RhPb (P6/mmm)
functional: r2SCAN meta-GGA
formation energy: -0.13 eV per atom
lab value: formation enthalpy -33 kJ/mol (high-temperature direct synthesis calorimetry)

CsW$_{3}$O$_{9}$ (P6/mmm, #191)
functional: r²SCAN+rVV10
current spin polarization P (majority minus minority): 0.0 %
rms electron velocity at the Fermi level: 8.04 10⁵ m/s
min. plasma freq. over all directions: 2.83 eV
ρλ product: 31.6 10⁻¹⁶ Ω m²
ρλ figure of merit along the optimum axis: 18.4 10⁻¹⁶ Ω m²
ρ × λ (worst-case axis): 49.2 10⁻¹⁶ Ω m²

PbHgF$_{4}$ (P4/mmm, #123), temperature: 300
functional: self-consistent phonons (a learned potential corrected by r²SCAN, on DFT's structure as the potential relaxed it when warm)
static frequency of the softest supercell mode at 300 K from SCPH with an r2SCAN-corrected MLIP: -73 cm-1
lowest static phonon frequency among unit-cell-doubling modes at 300 K from SCPH using an r²SCAN-corrected interatomic potential: -73 cm-1
static frequency of the lowest Γ-point optical phonon at 300 K from SCPH with an r2SCAN-corrected potential: 64 cm-1
static frequency of the softest zone-centre optic mode, when that mode is polar, from SCPH at 300 K using an r²SCAN-corrected interatomic potential: 64 cm-1
degree of anharmonicity σ at 300 K from SCPH, as relaxed with a machine-learning potential corrected to r²SCAN: 0.48

CaRhH$_{3}$ (Pm$\bar{3}$m, #221)
functional: GGA-PBEsol
net magnetic moment μ: 0.00 μB per atom

Sr2GeC3H2 (R-3m)
functional: r2SCAN meta-GGA
average volume per atom: 16.3 Å^3/atom

TaOBr$_{3}$ (Immm, #71)
functional: HSE06+D3
net magnetic moment μ: 0.00 μB per atom

MoO$_{3}$·H$_{2}$O (P1, #1)
functional: a switching path (energies and Berry phases in r²SCAN+D4)
ideal switching field: 77.4 MV/cm

BaPbSe$_{2}$ (R$\bar{3}$m, #166)
functional: r²SCAN+rVV10
crystal density: 6.43 g/cm^3
decomposition energy (negative if stable): 25 meV atom⁻¹
cohesion energy: 4.19 eV per atom

Na$_{2}$TmHg$_{2}$Tl$_{3}$ (Cmcm, #63)
functional: r2SCAN meta-GGA
average volume per atom: 25.5 Å^3/atom

HfSnTe4 (#36)
functional: HSE06 hybrid DFT
calculated band-gap energy: 0.62 eV

L12 LuPt$_{3}$ (Pm$\bar{3}$m, #221)
functional: r2SCAN meta-GGA
plasma energy ħω_p (r2SCAN): 5.03 eV
300 K resistivity of 8-nm-wide square nanowires calculated with the r²SCAN functional: 25.9 μΩ-cm
phonon-limited resistivity at 77 K from the Ziman formula (r2SCAN): 2.99 μΩ-cm
phonon-limited temperature coefficient of resistivity α (r2SCAN, 300 K): 0.35 % per K
electron mean free time in the Drude model at 300 K: 12.6 fs
ratio of the largest to the smallest principal resistivity calculated with r2SCAN: 1

Cu3NbSe4 (I-42m)
functional: r²SCAN+rVV10
average volume per atom: 21.5 Å^3/atom

KMnBi (P4/nmm, #129)
functional: r²SCAN+rVV10, averaged at 300 K
average hole effective mass: 0.67 m0

CrB-type ThCo
functional: GGA-PBEsol
formation energy: -0.34 eV per atom

SrGeCl$_{4}$ (Pmn2$_{1}$, #31)
functional: HSE06 hybrid DFT
calculated band-gap energy: 4.11 eV

YMgAu$_{2}$ (Fm$\bar{3}$m, #225), wavelength: 633, thickness: 10
functional: PBE, from the optical spectrum
ħω_p (Drude): 6.40 eV

Li$_{3}$Co$_{2}$Ge$_{2}$ (R$\bar{3}$m, #166)
functional: r2SCAN meta-GGA
crystal density: 5.28 g/cm^3
decomposition energy (negative if stable): 26 meV atom⁻¹
cohesion energy: 3.37 eV per atom
DOS at E$_{F}$: 0.35 per eV per atom

thortveitite-type Mg$_{2}$As$_{2}$O$_{7}$
functional: r2SCAN meta-GGA
crystal density: 3.97 g/cm^3
decomposition energy (negative if stable): -3 meV atom⁻¹
cohesion energy: 4.69 eV per atom
lab value: density 4.004 g/cm³ (thortveitite type, X-ray density)

PbBi$_{2}$Po$_{2}$Te$_{2}$ (R$\bar{3}$m, #166)
functional: r²SCAN+rVV10
wavenumber of the softest optical phonon: 28 cm-1
highest zone-centre vibrational frequency including the LO shift: 130 cm-1

CdInGaS4 (R3m)
functional: r²SCAN+rVV10 with independent particles and r²SCAN+rVV10's gap, where absorption reaches 1 per μm
E(α = 1 μm⁻¹): 1.75 eV

AgTe2 (C2)
functional: r2SCAN meta-GGA
crystal density: 5.82 g/cm^3
decomposition energy (negative if stable): 92 meV atom⁻¹
cohesion energy: 2.43 eV per atom

Ag4SeS (P21/m)
functional: HSE06 hybrid DFT
calculated min. direct gap: 1.77 eV
crystal density: 6.40 g/cm^3
decomposition energy (negative if stable): -2 meV atom⁻¹
lab value: Ag4SeS (aguilarite, P21/c): density 7.586 g/cm³ (298 K)

PtTe2 (P-3m1)
functional: r²SCAN, for the best-conducting or the mean polarisation
energy of the first plasmon for the polarisation of highest conductivity or averaged over polarisations: 19.24 eV

Cd$_{2}$ZnTeO$_{6}$ (P2$_{1}$/c, #14)
functional: DD-r²SCANH with spin-orbit coupling
calculated band-gap energy: 3.77 eV